Computed values

- MoSeTe (P6$_3$mc): rev-vdW-DF2 elastic constant C13 12.93 GPa, elastic constant C33 52.12 GPa, elastic constant C44 19.19 GPa, Poisson's ratio (Hill average) 0.205
- KCo$_2$Se$_2$ (I4/mmm): r²SCAN (remark: doubtful: it relaxed to a cell whose proportions differ from the given one's by over 8%) elastic constant C13 24.23 GPa, elastic constant C33 63.58 GPa, elastic constant C44 18.72 GPa, largest spin moment on one atom 2.224 μB, Poisson's ratio (Hill average) 0.267, longitudinal speed of sound in a polycrystal 3.822 km/s [measured: ordered moment 0.72 μB (single crystal, for Co, SQUID-VSM magnetisation)]
- CrFe$_2$Ni$_5$ (I4/mmm): r²SCAN (remark: doubtful: it relaxed to a cell whose proportions differ from the given one's by over 8%) elastic constant C13 161.0 GPa, elastic constant C33 242.2 GPa, elastic constant C44 127.9 GPa, largest spin moment on one atom 3.204 μB, Poisson's ratio (Hill average) 0.300, longitudinal speed of sound in a polycrystal 5.858 km/s
- FeZn$_2$ (I4$_1$/amd): PBEsol elastic constant C13 124.8 GPa, elastic constant C33 160.2 GPa, elastic constant C44 92.10 GPa, largest spin moment on one atom 2.254 μB, Poisson's ratio (Hill average) 0.334, longitudinal speed of sound in a polycrystal 4.907 km/s
- Pb$_3$SnO$_6$ (R$\bar{3}$): PBEsol elastic constant C13 56.73 GPa, elastic constant C33 157.1 GPa, elastic constant C44 51.20 GPa, Poisson's ratio (Hill average) 0.294, longitudinal speed of sound in a polycrystal 4.227 km/s, transverse speed of sound in a polycrystal 2.284 km/s
- Ir$_2$Co$_3$ (I4/mmm): PBEsol elastic constant C13 211.2 GPa, elastic constant C33 362.9 GPa, elastic constant C44 206.2 GPa, largest spin moment on one atom 1.738 μB, Poisson's ratio (Hill average) 0.257, longitudinal speed of sound in a polycrystal 5.643 km/s
- Zn$_7$S$_2$Te$_5$ (R3m): HISS elastic constant C13 32.41 GPa, elastic constant C33 111.8 GPa, elastic constant C44 25.04 GPa, Poisson's ratio (Hill average) 0.287
- Fe$_2$PtPdNi$_2$ (P4/mmm): PBEsol elastic constant C13 180.6 GPa, elastic constant C33 281.3 GPa, elastic constant C44 121.1 GPa, largest spin moment on one atom 2.823 μB, Poisson's ratio (Hill average) 0.320, longitudinal speed of sound in a polycrystal 5.335 km/s
- MoSiC$_2$ (R3m): PBEsol elastic constant C13 121.7 GPa, elastic constant C33 431.9 GPa, elastic constant C44 72.43 GPa, Poisson's ratio (Hill average) 0.311, longitudinal speed of sound in a polycrystal 8.114 km/s, transverse speed of sound in a polycrystal 4.249 km/s
- Fe4Rh5Cu (P4/mmm): PBEsol elastic constant C13 177.9 GPa, elastic constant C33 298.9 GPa, elastic constant C44 119.3 GPa, largest spin moment on one atom 3.231 μB, Poisson's ratio (Hill average) 0.323, longitudinal speed of sound in a polycrystal 5.705 km/s
- PtAg$_3$ (I4/mmm): PBEsol elastic constant C13 139.9 GPa, elastic constant C33 181.3 GPa, elastic constant C44 69.24 GPa, Poisson's ratio (Hill average) 0.370, longitudinal speed of sound in a polycrystal 3.978 km/s, transverse speed of sound in a polycrystal 1.806 km/s
- TaIrNiZn (I-4m2): PBEsol elastic constant C13 210.8 GPa, elastic constant C33 365.4 GPa, elastic constant C44 108.1 GPa, Poisson's ratio (Hill average) 0.364
- BaPd$_2$Au (R$\bar{3}$m): PBEsol elastic constant C13 13.95 GPa, elastic constant C33 89.42 GPa, elastic constant C44 6.40 GPa, Poisson's ratio (Hill average) 0.323
- TaMoAs2 (P-3m1): PBEsol elastic constant C13 159.4 GPa, elastic constant C33 383.4 GPa, elastic constant C44 205.1 GPa, Poisson's ratio (Hill average) 0.239, longitudinal speed of sound in a polycrystal 5.722 km/s, transverse speed of sound in a polycrystal 3.349 km/s
- TiPd$_2$Zn$_3$ (P4mm): PBEsol elastic constant C13 121.9 GPa, elastic constant C33 194.5 GPa, elastic constant C44 70.43 GPa, largest spin moment on one atom 0.363 μB, Poisson's ratio (Hill average) 0.392
- Co$_2$CuAl$_2$ (I4/mmm): PBEsol elastic constant C13 142.9 GPa, elastic constant C33 177.6 GPa, elastic constant C44 130.5 GPa, largest spin moment on one atom 1.231 μB, Poisson's ratio (Hill average) 0.306, longitudinal speed of sound in a polycrystal 6.187 km/s